First-principles data

formula	symmetry	system	theory	remark	result	measured
Ag	-	thin film exposing the (311) face, roughly 10 Å in thickness, outermost Ag sites occupied by Pd	DFT-HSE06	-	theoretical bandgap 0.00 eV	-
K8Sc4In4PO15	Cm	-	DFT (LDA)	-	maximum local spin moment 0.365 μ_B	-
tetragonal Mn2VNb	P4/mmm, tetragonal	(110) surface, 6.2 Å thick	DFT-PBEsol	doubtful	WF 4.58 eV	-
tetragonal AlCu2BS4	I-4, tetragonal	(100) surface, 12.7 Å thick	MS1	doubtful: the cells may differ in a second way, such as a distortion that only some of them made, so their differences needn't come from the stated change	theoretical direct band gap 1.340 eV	-
tetragonal ZnY5	P4/mmm, tetragonal	-	DFT-r2SCAN	-	density of electronic states g(E) within roughly 0.2 eV on either side of the Fermi level 1.213 states/eV per atom	-
Cd4HgTe5	I-4m2	neutral Cd vacancy (site 2 of 2), 30-atom cell, from the pure elements	DFT-HSE06	doubtful: it includes the strain energy of another functional's geometry	formation energy 3.43 eV	-
double perovskite WFeBa2O6	Fm-3m, cubic	-	DFT-r2SCAN	-	maximum local spin moment 3.761 μ_B	WFeBa2O6 (I4/m): ordered moment = 3.49 μB (for Fe, 10 K, neutron powder diffraction)
trigonal Cu2Pd7	P-31m, trigonal	-	SevenNet-l3i5 (machine-learned potential)	-	heat of formation -0.06 eV per atom	-
tetragonal SnAgMg	I4/mmm, tetragonal	Cu incorporated on the Ag sublattice, sublattice concentration 1/10	BEEF-vdW	-	density of electronic states g(E) within roughly 0.4 eV on either side of the Fermi level 0.390 states/eV per atom	-
orthorhombic Ga8Rh5IrLa4Mg2	Fmm2, orthorhombic	-	DFT-PBEsol	doubtful: the cells may differ in a second way, such as a distortion that only some of them made, so their differences needn't come from the stated change	density of electronic states g(E) within roughly 0.4 eV on either side of the Fermi level 0.685 states/eV per atom	-
tetragonal AlPtMo6	P-4m2, tetragonal	-	DFT-PBEsol	-	density of electronic states g(E) within roughly 0.4 eV on either side of the Fermi level 0.749 states/eV per atom	-
tetragonal Cu2Au	I41/amd, tetragonal	(001) surface, 11.5 Å thick	DFT-r2SCAN	-	avg. NN distance r_NN 2.590 angstrom; slab thickness d between the centres of the outermost atoms 9.465 angstrom; minimum interatomic distance 2.544 angstrom	-
tetragonal Zn3Pd2Ti	P4mm, tetragonal	-	BEEF-vdW	-	net magnetization 0.10 μ_B/atom	-
Nb3Si2	P4/mbm	Cd substituting for Nb (4-fold site), 1 in 18	PET-MAD-S 1.6 (machine-learned potential)	-	energy of substitution 1.84 eV	-
monoclinic BiRuSb	P21/c, monoclinic	-	r2SCAN+rVV10	doubtful: the gap is so narrow that the bands may be crossed or inverted	theoretical bandgap 0.04 eV	-
Ga4In2Te5Se	-	Sb incorporated on the Te sublattice (site 3 of 5) in a sheet, sublattice concentration 1/15	DFT-HSE06	-	theoretical widest band gap in the vicinity of the Fermi level 1.640 eV; net μ_spin per cell 1 μ_B; maximum local spin moment 0.278 μ_B	-
rhombohedral AgY	R-3m, rhombohedral	-	PET-OMAD-S (machine-learned potential)	-	average volume per atom 23.0 A^3/atom	AgY (Pm-3m): volume = 23.52 Å³/atom (diffraction)
rhombohedral ZrHf2Al4C6	R3m, rhombohedral	B incorporated on the C sublattice (site 2 of 6), sublattice concentration 1/24	DFT-HSE06	-	density of electronic states g(E) within roughly 0.4 eV on either side of the Fermi level 0.105 states/eV per atom	-
quaternary Heusler GaCoFeCr	F-43m, cubic	Mo incorporated on the Cr sublattice, sublattice concentration 1/8	DFT-PBEsol	-	density of electronic states g(E) within roughly 0.4 eV on either side of the Fermi level 0.970 states/eV per atom; spin polarization P close to the Fermi level 76.11 %; net μ_spin per cell 16.07 μ_B; maximum local spin moment 1.474 μ_B	-
cubic WV6Si	Pm-3, cubic	neutral Si vacancy defect, 32 atoms per supercell	r2SCAN+SOC	-	density of electronic states g(E) within roughly 0.4 eV on either side of the Fermi level 1.021 states/eV per atom	-
tetragonal VTi3C2N2	P4/mmm, tetragonal	Nb incorporated on the vanadium sublattice, sublattice concentration 1/4	DFT-r2SCAN	-	energy of substitution -0.24 eV	-
Zn6S2Te3Se	P1	-	vdW-DF-cx	-	theoretical bandgap 1.27 eV	-
trigonal Cd8Se5Te3	P3m1, trigonal	neutral Se vacancy defect (site 3 of 5), pure-element reservoirs, 48-atom supercell	DFT-r2SCAN	-	formation energy 3.12 eV	-
tetragonal AlIn4P4Sb	I-4m2, tetragonal	-	MS0	doubtful: it includes the strain energy of another functional's geometry	heat of formation -0.28 eV per atom	-